| Compound | Space group | System | Functional | Remark | Result | experimental value |
|---|---|---|---|---|---|---|
| Ge3Si3N8 | R3 | - | PET-OMat-S (machine-learned potential) | - | shear modulus (Hill average) 121.8 GPa; Young's modulus (Hill average) 307.7 GPa; elastic constant C11 405.9 GPa; elastic constant C12 132.6 GPa; elastic constant C13 108.9 GPa; elastic constant C33 438.8 GPa | - |
| Ga3AlAs4 | Pm | +1% biaxial strain in the (001) plane | HSE06@PBE | - | calculated band gap 1.4 eV | Ga0.75Al0.25As (alloy, F-43m): band gap 1.81 eV (film, 300 K, direct, reflectivity) |
| zirconium chloride ZrCl4 | P2/c | - | PET-OMAD-S+D3(BJ) (machine-learned potential) | - | volume 26 Å³/atom | volume 27.82 Å³/atom (diffraction) |
| D022 MoAl3 | - | -0.8% uniaxial deformation along [110] | PBEsol | - | volume 15 Å³/atom | unstrained MoAl3 (Cm): volume 15.11 Å³/atom (diffraction) |
| Ag2SeBr6 | Fm-3m | - | PBEsol | without LO-TO splitting | highest zone-center phonon 237 cm-1 | - |
| GaSi2 | P-3m1 | on the lattice of GaAl2 | LDA | doubtful | mean Fermi velocity 11.67 10⁵ m/s | - |
| shandite-type Rh3Pb2Se2 | - | - | SevenNet-l3i5 (machine-learned potential) | - | formation energy -0.3 eV/atom | - |
| β-Si3N4 | - | - | HSE06 | - | calculated band gap 5.8 eV | Si3N4 (amorphous): band gap 5.0 eV (approximate value) |
| WMoS3Se | P3m1 | biaxially strained by -1% in the (0001) plane | GFN1-xTB (tight binding) | - | volume 17 Å³/atom | - |
| cesium mercury sulfide Cs2HgS | Fm-3m | - | vdW-DF-C09 | without LO-TO splitting | highest zone-center phonon 120 cm-1 | - |
| niobium tungsten molybdenum selenide NbW2MoSe8 | P-6m2 | - | PBE+D3(BJ) | - | lattice constant a 3.314 Å; lattice constant c 25.39 Å; density 8.168 g/cm³; mean distance to the nearest neighbour 2.548 Å | - |
| ordered Ge0.625Si0.375 | R3m | +1.5% uniaxial deformation along [0001] | Tersoff (force field) | - | volume 22 Å³/atom | - |
| Cd3F2Br2Cl2 | Fmmm | +0.5% uniaxial deformation along [001] | LDA | doubtful | hole mass (harmonic mean over directions) 0.678 m_e | - |
| ordered In2S2.5Se0.5 | C2 | - | PET-OMAD-S (machine-learned potential) | - | bulk modulus 74 GPa | - |
| tantalum hafnium vanadium nitride TaHf2V2N5 | R3m | at 4 gigapascals | PBE | - | volume 10 Å³/atom | - |
| lead tin oxide PbSnO3 | P4mm | - | GLLB-SC | - | calculated smallest direct gap 4.533 eV | PbSnO3 (Fd-3m): band gap 2.8 eV (powder, UV-vis diffuse reflectance) |
| HfFe6Ge6-type LuMn6Sn6 | - | - | PET-OMat-S (machine-learned potential) | - | formation energy -0.1 eV/atom | - |
| Zr2TaCo3 intermetallic | Cm | - | r2SCAN | doubtful | magnetic moment 0.2 μB/atom | - |
| ordered Ta0.25Nb0.75P | P1 | P1 configuration, 50% heteroatomic pairs | WC | doubtful: it includes the strain energy of another functional's geometry | formation energy -1.1 eV/atom | - |
| ScB7N8 | Cmm2 | - | LDA | - | electron effective mass 0.79 m_e | - |
| FeCoAl2As2 | R-3m | -1% biaxial strain in the (11-20) plane | PBE | - | lattice constant c 20.89 Å; density 5.923 g/cm³; mean distance to the nearest neighbour 2.404 Å; shortest distance from Co to its first shell of neighbours 2.385 Å; longest distance from Co to its first shell of neighbours 2.413 Å; strain normal to the (11-20) plane 0.976 % | - |
| CsGeCl3 | Pm-3m | with the lattice vectors of CsGeBr3 | r2SCAN | - | electron effective mass 0.26 m_e | - |
| SnSSe | - | sheet | PBEsol | doubtful | electron affinity 5.1 eV | - |
| Ta3Se2 | Aem2 | - | PBE | - | density of states within about 0.4 eV of the Fermi level 0.284 states/eV per atom | - |